We ran rigid-ion Morse (force field) on Si2GeO6 in C2 and found that its mixing energy relative to GeO2 and SiO2 in the P3121 structure is 7.776 meV per atom.

When the neutral Se vacancy in PdSe2 (palladium diselenide) in Pa-3 (24-atom cell, Pd-rich) is calculated with LDA (remark: doubtful: it includes the strain energy of another functional's geometry), the energy of formation is 1.0 eV.

When Cr5NbC6 in Pmmm is calculated with PBEsol, the volume is 9 Å³/atom.

When a two-dimensional (2D) nanosheet of NbWS4 in Cm (1 layer) is calculated with PBE+D3(BJ), the work function φ is 5.8 eV.

We ran PET-OMAD-S (machine-learned potential) on the (010) surface of HfZrS4 in P21/m (5.6 Å film) and found that its E_surf is 1.1 J m⁻².

We ran PBE on RuFe(110) surface in Pm-3m (10.5 Å film) and found that its DOS within ~0.2 eV of EF is 1.436 states/eV per atom, its near-EF spin polarization is 0.26 % and its highest spin moment of any atom is 2.833 μB.

When S substituting for N (next to 1 Al and 3 Ga) in GaAlN2 in P3m1 (under -2% of biaxial strain in the (0001) plane, 1 in 18) is calculated with PBEsol, the calculated max. energy gap near EF is 2.572 eV and the calculated energy gap between occupied and unoccupied states is 0.000 eV.

We ran r2SCAN on hcp Pd in P63/mmc and found that its volume is 15 Å³/atom. When Pd (Fm-3m) is measured, the volume is 14.75 Å³/atom (diffraction).

When the (10-11) surface of SiSn in R-3m (10.7 Å film, hydrogen-capped) is calculated with PBEsol, the excess energy per unit surface area vs. the bulk and free H2 molecules is 0.252 J m⁻².

When MgNiO2(11-20) surface in R-3m (6.0 Å film) is calculated with PBE, the highest spin moment of any atom is 1.471 μB.

When HfZrBr3Cl5 in P1 is calculated with rVV10 (remark: doubtful), the reciprocal of the direction-averaged inverse hole effective mass is 3.052 m₀.

We ran rev-vdW-DF2 on TiCoSi(001) surface in Pnma (3.4 Å film) and found that its work function φ is 3.9 eV.

We ran PBEsol on substitutional P on the S site (site 1 of 3) in Cd2SSe in P1 (1 in 6) and found that its substitution energy is 2.2 eV.

When a two-dimensional (2D) nanosheet of TiS2 (titanium disulfide) in P-3m1 (2 layers) is calculated with LDA (remark: doubtful), the DOS within ~0.2 eV of EF is 0.163 states/eV per atom.

We ran r²SCAN+D3(BJ) on Al4Sb3As in P-43m and found that its calculated Vickers hardness (empirical relation) is 5.302 GPa, its vL (polycrystal) is 5.116 km/s, its transverse wave speed cT in a polycrystalline solid is 2.906 km/s and its θD^el is 319.2 K.

We ran r²SCAN+D3(BJ) on CdMg3Te4 in Pm and found that its low-frequency dielectric constant is 8.

When CdIn(010) surface in Cmmm (4.7 Å film) is calculated with PBE, the E_surf is 0.4 J m⁻².

When substitutional Si on the Al site (5-fold site) in LaAgAl3 in I4mm (1 in 27) is calculated with PBE, the DOS within ~0.4 eV of EF is 0.318 states/eV per atom.

We ran LDA on ScInN2(010) surface in Pmmn (6.8 Å film) and found that its electron affinity χ is 3.0 eV.

When MgTiCu2 in P4/mmm is calculated with PBE, the DOS within ~0.2 eV of EF is 0.658 states/eV per atom, the near-EF spin polarization is 23.40 % and the highest spin moment of any atom is 0.306 μB.

We ran PET-OMat-S (machine-learned potential) on Fe substituting for Pt in Cs2PtI6 in Fm-3m (1 in 4) and found that its substitution energy is 0.7 eV.

We ran r2SCAN on SnWS2TeSe in P3m1 and found that its DOS within ~0.4 eV of EF is 0.186 states/eV per atom.

We ran AM05 on a neutral Nb-on-Ta antisite in Li2TaNbO6 in R3 (40-atom cell) and found that its calculated max. energy gap near EF is 3.523 eV and its calculated energy gap between occupied and unoccupied states is 3.523 eV.

We ran PBEsol on InGaTe2(11-20) surface in R-3m (6.4 Å film) and found that its DOS within ~0.2 eV of EF is 0.293 states/eV per atom.